First-principles data

| crystal | symmetry | system | functional | remark | result | experiment |
|---|---|---|---|---|---|---|
| monoclinic PuGe2 | C2/c | uniaxial [001] strain of +0.75% | DFT (PBEsol) | doubtful: the cells may differ in a second way, such as a distortion that only some of them made, so their differences needn't come from the stated change | a-axis lattice constant 5.599 angstrom; unit-cell parameter b 5.596 angstrom; ρ_calc 10.53 g/cc; average nearest-neighbor distance 2.623 angstrom; d_min(Ge–first shell) 2.426 angstrom; longest center-to-vertex distance in the Ge coordination polyhedron 2.517 angstrom | unstrained PuGe2 (I41/amd): density = 10.6 g/cm³ (theoretical) |
| cubic Sc3InO | Pm-3m | uniaxial [111] strain of +1.5% | r2SCAN meta-GGA | - | a-axis lattice constant 4.456 angstrom; ρ_calc 4.987 g/cc; average nearest-neighbor distance 2.409 angstrom; d_min(O–first shell) 2.228 angstrom; longest center-to-vertex distance in the O coordination polyhedron 2.228 angstrom; average Poisson strain -0.329 % | - |
| trigonal VSn4Se10 | P-3m1 | - | rVV10 | - | a-axis lattice constant 3.872 angstrom; unit cell dimension c 29.87 angstrom; ρ_calc 5.633 g/cc; average nearest-neighbor distance 2.735 angstrom | - |
| hexagonal CeZnIn | P63/mmc | +2.25% (11-20) biaxial strain | DFT (PBEsol) | - | a-axis lattice constant 4.830 angstrom; unit cell dimension c 7.004 angstrom; ρ_calc 7.655 g/cc; average nearest-neighbor distance 2.907 angstrom; d_min(Ce–first shell) 3.246 angstrom; longest center-to-vertex distance in the Ce coordination polyhedron 3.502 angstrom | - |
| tetragonal Sc2Ni4AlSi3 | P-4m2 | - | r2SCAN meta-GGA | - | a-axis lattice constant 3.809 angstrom; unit cell dimension c 9.592 angstrom; ρ_calc 5.202 g/cc; average nearest-neighbor distance 2.383 angstrom; d_min(Si–first shell) 2.199 angstrom; longest center-to-vertex distance in the Si coordination polyhedron 2.329 angstrom | - |
| monoclinic PtNiGe2 | Pm | +2.4% (100) biaxial strain | r2SCAN meta-GGA | - | a-axis lattice constant 5.857 angstrom; unit-cell parameter b 3.667 angstrom; unit cell dimension c 11.36 angstrom; ρ_calc 10.87 g/cc; average nearest-neighbor distance 2.415 angstrom; d_min(Ge–first shell) 2.371 angstrom | - |
| tetragonal LaInOSe2 | P4/nmm | - | r2SCAN meta-GGA | - | a-axis lattice constant 4.132 angstrom; unit cell dimension c 13.49 angstrom; ρ_calc 6.165 g/cc; average nearest-neighbor distance 2.490 angstrom | - |
| tetragonal Cu8Sn | I4/mmm | - | r2SCAN meta-GGA | - | a-axis lattice constant 7.769 angstrom; unit cell dimension c 3.753 angstrom; ρ_calc 9.193 g/cc; average nearest-neighbor distance 2.506 angstrom | - |
| rhombohedral BaCuZnAl | R3m | - | r2SCAN meta-GGA | - | a-axis lattice constant 4.349 angstrom; unit cell dimension c 17.59 angstrom; ρ_calc 5.070 g/cc; average nearest-neighbor distance 2.713 angstrom | - |
| trigonal TlMgSbBr6 | P312 | pressurized to 2 GPa | HSE06 hybrid DFT | - | a-axis lattice constant 7.026 angstrom; unit cell dimension c 6.788 angstrom; ρ_calc 4.749 g/cc; average nearest-neighbor distance 2.726 angstrom; d_min(Sb–first shell) 2.781 angstrom; longest center-to-vertex distance in the Sb coordination polyhedron 2.781 angstrom | - |
| monoclinic Zn2Sb2O7 | C2/m | - | HSE06 hybrid DFT | - | a-axis lattice constant 6.204 angstrom; unit-cell parameter b 9.680 angstrom; unit cell dimension c 5.348 angstrom; ρ_calc 5.035 g/cc; average nearest-neighbor distance 1.926 angstrom; angle between the a and c axes of the conventional cell 93.00 ° | - |
| Ag3P11 | Cm | -2% biaxial strain in the (100) plane | r2SCAN meta-GGA | - | a-axis lattice constant 13.04 angstrom; unit-cell parameter b 7.423 angstrom; unit cell dimension c 6.493 angstrom; ρ_calc 3.972 g/cc; average nearest-neighbor distance 2.238 angstrom; d_min(P–first shell) 2.164 angstrom | unstrained Ag3P11 (monoclinic, Cm): density = 3.88 g/cm³ (X-ray density, X-ray diffraction) |
| FeNi2B | Pnma | - | DFT (PBEsol) | - | a-axis lattice constant 5.229 angstrom; unit-cell parameter b 6.572 angstrom; unit cell dimension c 4.323 angstrom; ρ_calc 8.227 g/cc; average nearest-neighbor distance 2.022 angstrom; d_min(Ni–first shell) 2.010 angstrom | - |
| cubic perovskite BaNbO3 | Pm-3m | - | r2SCAN meta-GGA | - | a-axis lattice constant 4.100 angstrom; ρ_calc 6.705 g/cc; average nearest-neighbor distance 2.220 angstrom; d_min(Nb–first shell) 2.050 angstrom; longest center-to-vertex distance in the Nb coordination polyhedron 2.050 angstrom | a = 4.093 Å (perovskite, second of two samples, powder diffraction) |
| tetragonal Co4Pt5Ni | P4/mmm | pressurized to 1.5 GPa | r2SCAN meta-GGA | - | a-axis lattice constant 2.680 angstrom; unit cell dimension c 18.41 angstrom; ρ_calc 15.95 g/cc; average nearest-neighbor distance 2.637 angstrom; mean distance d_avg of the 12 nearest atoms from the Co site 2.656 angstrom | - |
| cubic UTl3 | Pm-3m | - | DFT (PBEsol) | - | a-axis lattice constant 4.654 angstrom; ρ_calc 14.02 g/cc; average nearest-neighbor distance 3.291 angstrom | a = 4.675 Å (fcc reflections; Cu3Au type suggested, X-ray diffraction) |
| rhombohedral InAl4N2P3 | R3m | -1% (0001) biaxial strain | HSE06 hybrid DFT | - | a-axis lattice constant 3.605 angstrom; unit cell dimension c 45.03 angstrom; ρ_calc 3.378 g/cc; average nearest-neighbor distance 2.098 angstrom; d_min(P–first shell) 2.280 angstrom; longest center-to-vertex distance in the P coordination polyhedron 2.527 angstrom | - |
| monoclinic ordered Sc0.375Ga0.125Al0.5N | Cm | - | HSE06 hybrid DFT | - | a-axis lattice constant 21.04 angstrom; unit-cell parameter b 3.265 angstrom; unit cell dimension c 5.753 angstrom; ρ_calc 3.709 g/cc; average nearest-neighbor distance 1.930 angstrom; angle between the a and c axes of the conventional cell 105.8 ° | - |
| AgAuGa2S4 | P2221 | - | DFT (PBEsol) | - | a-axis lattice constant 5.600 angstrom; unit-cell parameter b 10.57 angstrom; unit cell dimension c 5.625 angstrom; ρ_calc 5.713 g/cc; average nearest-neighbor distance 2.333 angstrom | - |
| rhombohedral NaLiTiTeO6 | R3 | - | HSE06 hybrid DFT | - | a-axis lattice constant 5.161 angstrom; unit cell dimension c 15.68 angstrom; ρ_calc 4.151 g/cc; average nearest-neighbor distance 1.945 angstrom | - |
| rhombohedral Sr3Sb2O8 | R-3m | +1% (0001) biaxial strain | r2SCAN meta-GGA | - | a-axis lattice constant 5.993 angstrom; unit cell dimension c 20.15 angstrom; ρ_calc 5.043 g/cc; average nearest-neighbor distance 2.009 angstrom; d_min(Sb–first shell) 1.865 angstrom; longest center-to-vertex distance in the Sb coordination polyhedron 1.886 angstrom | - |
| C22H10Cl4N2 | P-1 | - | HSE06+D3 | - | a-axis lattice constant 7.419 angstrom; unit-cell parameter b 8.727 angstrom; unit cell dimension c 8.880 angstrom; ρ_calc 1.532 g/cc; average nearest-neighbor distance 1.237 angstrom; d_min(C–first shell) 1.083 angstrom | - |
| cubic Pd7Ni | Fm-3m | magnetic ordering: ferromagnetic | DFT (PBEsol) | - | a-axis lattice constant 7.673 angstrom; ρ_calc 11.82 g/cc; average nearest-neighbor distance 2.713 angstrom | - |
| tetragonal Cs2NiBrCl5 | I4mm | - | HSE06 hybrid DFT | - | a-axis lattice constant 7.465 angstrom; unit cell dimension c 10.26 angstrom; ρ_calc 3.379 g/cc; average nearest-neighbor distance 2.568 angstrom; d_min(Br–first shell) 2.377 angstrom; longest center-to-vertex distance in the Br coordination polyhedron 2.377 angstrom | - |
| tetragonal ordered TiGe0.5Si0.5O4 | I-4 | - | r2SCAN meta-GGA | - | a-axis lattice constant 4.637 angstrom; unit cell dimension c 10.25 angstrom; ρ_calc 4.887 g/cc; average nearest-neighbor distance 1.761 angstrom | - |
| tetragonal TaTi5Fe2 | P-4m2 | - | DFT (PBEsol) | - | a-axis lattice constant 4.805 angstrom; unit cell dimension c 5.038 angstrom; ρ_calc 7.596 g/cc; average nearest-neighbor distance 2.500 angstrom | - |
| α-tungstic oxide | P4/ncc | uniaxial [001] strain of -1.5% | DFT (PBEsol) | doubtful: the cell's symmetry or starting geometry may have kept it from a lower structure | a-axis lattice constant 5.351 angstrom; unit cell dimension c 7.715 angstrom; ρ_calc 6.971 g/cc; average nearest-neighbor distance 1.842 angstrom; average Poisson strain 0.258 % | unstrained WO3 (P21/c): density = 7.16 g/cm³; unstrained WO3 (P4/ncc): a = 5.288, c = 7.863 Å (diffraction) |
| monoclinic C2H8FN4O4P | Cc | uniaxial [001] strain of -1.5% | HSE06+D3 | - | a-axis lattice constant 6.577 angstrom; unit-cell parameter b 6.997 angstrom; unit cell dimension c 16.09 angstrom; ρ_calc 1.827 g/cc; average nearest-neighbor distance 1.151 angstrom; d_min(F–first shell) 1.572 angstrom | C2H8FN4O4P (Cc): a = 6.657, b = 6.995, c = 16.288 Å (single crystal, 119.8 K, single-crystal X-ray diffraction, on the paper's own axes) |
| Mg4RhAu | Cmmm | - | r2SCAN meta-GGA | - | a-axis lattice constant 4.602 angstrom; unit-cell parameter b 10.04 angstrom; unit cell dimension c 4.591 angstrom; ρ_calc 6.213 g/cc; average nearest-neighbor distance 2.729 angstrom | - |
| tetragonal CrAl3 | I4/mmm | - | DFT (PBEsol) | not the ground state | a-axis lattice constant 3.791 angstrom; unit cell dimension c 15.95 angstrom; ρ_calc 3.852 g/cc; average nearest-neighbor distance 2.681 angstrom; d_min(Cr–first shell) 2.681 angstrom; longest center-to-vertex distance in the Cr coordination polyhedron 2.765 angstrom | - |
| tetragonal CrPt4Ni3 | I4/mmm | uniaxial [001] strain of -2.4% | DFT (PBEsol) | - | a-axis lattice constant 3.819 angstrom; unit cell dimension c 14.12 angstrom; ρ_calc 16.26 g/cc; average nearest-neighbor distance 2.591 angstrom; d_min(Ni–first shell) 2.588 angstrom; longest center-to-vertex distance in the Ni coordination polyhedron 2.701 angstrom | - |
| monoclinic bismuth tetroxide | C2/c | +2% (001) biaxial strain | r2SCAN meta-GGA | - | a-axis lattice constant 12.67 angstrom; unit-cell parameter b 5.285 angstrom; unit cell dimension c 5.521 angstrom; ρ_calc 9.148 g/cc; average nearest-neighbor distance 2.124 angstrom; d_min(Bi–first shell) 2.110 angstrom | BiO2 (C2/c): a = 12.367, b = 5.118, c = 5.567 Å (powder diffraction, on the paper's own axes) |